- InSe3 (P1), sheet, 1 layer: optB88-vdW (remark: doubtful: it includes the strain energy of another functional's geometry) E<sub>form</sub> -0.15 eV per atom
- Ca5TaN4F2 (Amm2), neutral Ca vacancy (4-fold site), 36-atom cell: DFT-r2SCAN average nearest-neighbor outward relaxation at the defect site 0.278 Å, maximum host-atom displacement 0.532 Å
- Y<sub>3</sub>Pt<sub>2</sub>Si<sub>3</sub> (Cmcm, No. 63): DFT-PBEsol density of states N(E) averaged over approximately E<sub>F</sub> ± 0.4 eV 0.431 states/eV per atom, arithmetic mean of the Voigt and Reuss shear moduli 69.47 GPa, Young's modulus (Voigt–Reuss–Hill average) 175.1 GPa, Voigt-Reuss-Hill Poisson ratio ν<sub>VRH</sub> 0.260, speed of sound (longitudinal, polycrystalline) 5.150 km s⁻¹, aggregate shear-wave velocity V<sub>S</sub> 2.931 km s⁻¹
- GdLaO<sub>2</sub> (R-3m, No. 166): DFT-r2SCAN density of states N(E) averaged over approximately E<sub>F</sub> ± 0.4 eV 0.370 states/eV per atom, degree of spin polarisation around E<sub>F</sub> 2.79 %, largest single-site spin moment (m<sub>max</sub>) 6.745 μB
- K<sub>4</sub>CdP<sub>2</sub> (R-3m, No. 166): DFT-r2SCAN mass density 2.175 g/cc, average nearest-neighbor distance 2.915 Å, a-axis length 5.682 Å, c lattice constant 27.10 Å, average bond length from K to its 9 closest atoms 3.609 Å; vs measured: a = 5.681 Å (single crystal, single-crystal X-ray diffraction)
- HfZr<sub>3</sub>V<sub>4</sub>C<sub>6</sub>N<sub>2</sub> (Pm, No. 6): DFT-HSE06 (remark: doubtful: the cells may differ in a second way, such as a distortion that only some of them made, so their differences needn't come from the stated change) density of states N(E) averaged over approximately E<sub>F</sub> ± 0.4 eV 0.277 states/eV per atom, energy relative to the composition-weighted average of Hf<sub>2</sub>V<sub>2</sub>C<sub>3</sub>N and Zr<sub>2</sub>V<sub>2</sub>C<sub>3</sub>N in their R-3m forms 0.766 meV atom⁻¹
- Y<sub>2</sub>GaTe (Cmcm, No. 63), (001) surface plane, 4.1 Å thick: DFT-r2SCAN vacuum work function 2.88 eV
- Cd<sub>3</sub>Se<sub>2</sub>Te (Fdd2, No. 43), (010) surface plane, 6.6 Å thick: DFT-r2SCAN calculated band-gap energy 1.92 eV
- Zr<sub>2</sub>O (P-3m1, No. 164): SevenNet-l3i5 (machine-learned potential) (remark: doubtful: it relaxed to a cell whose proportions differ from the given one's by over 8%) volume 15.8 Å³ per atom
- CaNiPN (P4/nmm, No. 129), (100) surface plane, 9.0 Å thick: HSEsol density of states N(E) averaged over approximately E<sub>F</sub> ± 0.2 eV 0.315 states/eV per atom
- Bi<sub>2</sub>Se<sub>3</sub>O<sub>10</sub> (C2/c, No. 15), Au dopant on a Se site (4-fold site), 1 of 6 replaced: DFT-r2SCAN total magnetization of the cell 3 μB, largest single-site spin moment (m<sub>max</sub>) 0.461 μB
- Ti<sub>11</sub>Sb<sub>5</sub> (C2, No. 5), Bi dopant on a Sb site (site 1 of 2), 1 of 10 replaced: DFT-HSE06 density of states N(E) averaged over approximately E<sub>F</sub> ± 0.4 eV 0.631 states/eV per atom
- Cs<sub>2</sub>TaSI<sub>5</sub> (I4mm, No. 107), Br dopant on a S site, 1 of 4 replaced: rev-vdW-DF2 (remark: doubtful: it includes the strain energy of another functional's geometry) substitution energy E<sub>sub</sub> -0.07 eV
- In<sub>2</sub>Al<sub>3</sub>P<sub>3</sub>As<sub>2</sub> (Imm2, No. 44), (100) surface plane, 8.1 Å thick: DFT (LDA) ionization potential 5.45 eV
- Hf<sub>2</sub>Co<sub>6</sub>B, (111)-oriented film, roughly 9 angstroms thick, using the ordered phase's crystallographic axes, outermost cobalt atoms replaced by iron: PBEsol+DMFT calculated band-gap energy 0.00 eV
- Hf<sub>5</sub>ZrN<sub>6</sub> (Cm, No. 8), neutral interstitial C, supercell size: 36 atoms, reference: pure elements: MS-B86bl (remark: doubtful: it includes the strain energy of another functional's geometry) defect formation energy 4.71 eV
- Ra<sub>2</sub>FeTaO<sub>6</sub> (Fm-3m, No. 225): DFT-r2SCAN (remark: not the ground state) largest single-site spin moment (m<sub>max</sub>) 4.097 μB
- TiNbMo<sub>4</sub> (Cmmm, No. 65), (010) surface plane, 14.3 Å thick: DFT-HSE06 (remark: doubtful) density of states N(E) averaged over approximately E<sub>F</sub> ± 0.2 eV 0.912 states/eV per atom
- TaMo<sub>8</sub> (I4/mmm, No. 139), Pb dopant on a Mo site (next to 6 Mo and 2 Ta), 1 of 24 replaced: DFT-r2SCAN a-axis length 9.552 Å, c lattice constant 3.183 Å, average bond length at the dopant site (8 nearest neighbors) 2.834 Å, lattice volume change on a per-atom basis 1.607 %
- Ru<sub>6</sub>Pt (C2/m, No. 12), neutral Pt monovacancy, supercell of 35 atoms, under ruthenium-rich conditions: PET-MAD-S 1.6 (machine-learned potential) defect formation energy 2.65 eV
- MnRhNiAl (F-43m, No. 216), (110) surface plane, 4.1 Å thick: DFT-PBEsol surface energy 2.03 J/m2
- Hf<sub>2</sub>ZrTiIr<sub>8</sub>Zn<sub>4</sub> (Imm2, No. 44): TM (remark: doubtful: it includes the strain energy of another functional's geometry) energy relative to the composition-weighted average of HfTiIr<sub>4</sub>Zn<sub>2</sub> and HfZrIr<sub>4</sub>Zn<sub>2</sub> in their I-4m2 forms 3.536 meV atom⁻¹
- PdHg (P213), (001) surface, 13.0 Å film: HSEsol+SOC density of states N(E) averaged over approximately E<sub>F</sub> ± 0.2 eV 0.228 states/eV per atom
- Sc<sub>3</sub>Pd<sub>7</sub> (C2/m, No. 12), (100) surface plane, 14.1 Å thick: DFT-r2SCAN density of states N(E) averaged over approximately E<sub>F</sub> ± 0.2 eV 0.373 states/eV per atom
- PbSbO2I, (110) film, about 11 Å thick (on the ordered crystal's own axes), with Br for the outermost I: DFT-PBEsol average nearest-neighbor distance 2.269 Å, z<sub>max</sub> − z<sub>min</sub> of the atomic positions 10.35 Å, nearest-neighbor distance between a substituted site and the rest of the film 2.800 Å
- Ga<sub>3</sub>AlP<sub>3</sub>Sb (R3m, No. 160): rSCAN calculated energy gap between occupied and unoccupied states 0.124 eV
- Ba<sub>2</sub>TiRuO<sub>6</sub> (I4/mmm, No. 139), Sr dopant on a Ba site, 1 of 6 replaced: DFT-r2SCAN density of states N(E) averaged over approximately E<sub>F</sub> ± 0.4 eV 0.222 states/eV per atom, degree of spin polarisation around E<sub>F</sub> -97.96 %, total magnetization of the cell 6 μB, largest single-site spin moment (m<sub>max</sub>) 1.248 μB
- SrTi2Nb2O6 (P4/mmm), neutral Nb vacancy, 33-atom cell: DFT-HSE06 calculated energy gap between occupied and unoccupied states 0.000 eV
- ZrTa5Mo6 (Immm), (001) surface, 20.4 Å film: DFT-HSE06 calculated band-gap energy 0.00 eV
- CdHgZn<sub>2</sub>Te<sub>4</sub> (Pmm2, No. 25), neutral Zn monovacancy, supercell size: 32 atoms, reference: pure elements: r2SCAN+SOC (remark: doubtful: it includes the strain energy of another functional's geometry) defect formation energy 2.03 eV
- V<sub>5</sub>Se<sub>4</sub> (I4/m, No. 87): DFT-r2SCAN a-axis length 9.261 Å, c lattice constant 3.344 Å
- Pb<sub>4</sub>SnSeTe<sub>4</sub> (I4mm, No. 107), (110) surface plane, 9.5 Å thick: PET-OMat-S (machine-learned potential) surface energy 0.16 J/m2